Simulation summary

PET-OMAD-S (machine-learned potential) gives tetragonal Bi2O2Se (space group I4/mmm, tetragonal) (+3.6% isotropic strain within the (110) plane) a volume per atom of 19.1 A^3/atom. As measured, unstrained Bi2O2Se (I4/mmm) has a volume of 18.49 Å³/atom (diffraction).

PBE gives orthorhombic Ir5CoAl6 (space group Cmmm, orthorhombic) (-1% strain applied along the [100] axis) a volume per atom of 13.4 A^3/atom.

PBE predicts that a 2D slab of WS2 has an E_vac − E_CBM of 3.91 eV.

PBE+U predicts that Rb2Li3VO4 (space group Ibam) has a largest single-site spin moment (m_max) of 1.820 μB.

PBEsol gives ilmenite NaBiO3 a lattice parameter along the a axis of 5.606 angstrom, a c-axis lattice parameter of 16.00 angstrom, a crystal density of 6.403 g cm⁻³ and an average nearest-neighbor distance of 2.157 angstrom. Experimentally, NaBiO3 (R-3) has a = 5.567, c = 15.989 Å (neutron powder diffraction) and a density of 6.5 g/cm³ (given as relative density).

HSE06@PBE gives monoclinic CaSn2CdO4 (space group Pm, monoclinic) a theoretical minimum direct band gap of 2.109 eV.

rev-vdW-DF2 gives trigonal Sn6N (space group P-31c, trigonal) an enthalpy of formation of 0.21 eV per atom.

PBE predicts that CuAu-ordered Ga2PAs (-1.6% isotropic strain within the (001) plane) has a lattice strain Δd/d_0 of the (001) planes of 1.323 %.

PBE gives BaSrBi6 (space group P4/mmm) (-3% uniaxial strain along [100]) a mean density of states in a window of roughly ±0.2 eV centred on E_F of 0.539 states/eV per atom and an applied uniaxial stress (σ > 0 for tension) of -0.509 GPa.

SevenNet-l3i5 (machine-learned potential) gives sphalerite-type CdSe a volume per atom of 29.9 A^3/atom. As measured, CdSe (P63mc) has a volume of 28.05 Å³/atom (diffraction).

LDA gives Bi2Se3 (space group Pnma) (at 1.5 GPa) a volume per atom of 25.6 A^3/atom. When Bi2Se3 (Pnma) at ambient pressure is measured, the volume is 28.11 Å³/atom (diffraction).

PBEsol gives tetragonal Bi2TiAlO6 (space group P4/mmm, tetragonal) (at 3 gigapascals) a mean density of states in a window of roughly ±0.2 eV centred on E_F of 0.274 states/eV per atom.

PBEsol predicts that Mg4HfSiO8 (space group F-43m) (remark: doubtful) has a hole conductivity effective mass (directional harmonic mean) of 2.667 m₀.

PBEsol gives hexagonal Mn2PAs (space group P-6m2, hexagonal) an enthalpy of formation of -0.35 eV per atom.

PBE+D3(BJ) predicts that trigonal Sc2S2Se (space group P-3m1, trigonal) has a c33 of 39.88 GPa, a c44 of 0.65 GPa and a ν_VRH of 0.417.

HSE06@PBE gives orthorhombic WO3 (space group Cmcm, orthorhombic) a theoretical minimum direct band gap of 3.201 eV. As measured, WO3 (P21/c) has a smallest direct gap of 3.5 eV (direct optical gap, photoelectrochemical).